Calculated properties

| Crystal | Symmetry | System | Method | Remark | Highest-frequency Γ mode without LO–TO splitting [cm^-1] | lab value |
|---|---|---|---|---|---|---|
| thortveitite-type magnesium diarsenate | - | +1.5% (010) biaxial strain | PET-OMat-S (machine-learned potential) | without LO-TO splitting | 928 | unstrained Mg2As2O7 (C2/m): highest zone-centre phonon = 1006 cm⁻¹ (powder, highest infrared absorption maximum) |
| indium(II) selenide | I4/mcm | - | PBEsol | without LO-TO splitting | 231 | InSe (γ (3R), R3m): highest zone-centre phonon = 225 cm⁻¹ (single crystal, A1 nonpolar mode, Raman scattering) |
| CdZn3O4 | Amm2 | - | MACE-MPA-0 (machine-learned potential) | without LO-TO splitting | 548 | - |
| Al1 C1 Hf1 Si1 | R3m | - | PET-OMat-S (machine-learned potential) | without LO-TO splitting | 559 | - |
| Mn1 Pb1 Se2 | I41/amd | - | SevenNet-0 (machine-learned potential) | without LO-TO splitting | 165 | - |
| perovskite caesium cadmium fluoride | - | (111) in-plane biaxial strain of +3%, no out-of-plane cell relaxation | PBE | without LO-TO splitting | 281 | - |
| Fe1 O3 Sb1 | R3c | - | PBE | without LO-TO splitting | 616 | - |
| chalcopyrite AGS | I-42d | at 1 gigapascals | PBEsol | without LO-TO splitting | 359 | AgGaS2 (I-42d) at ambient pressure: highest zone-centre phonon = 368 cm⁻¹ (a transverse E mode) |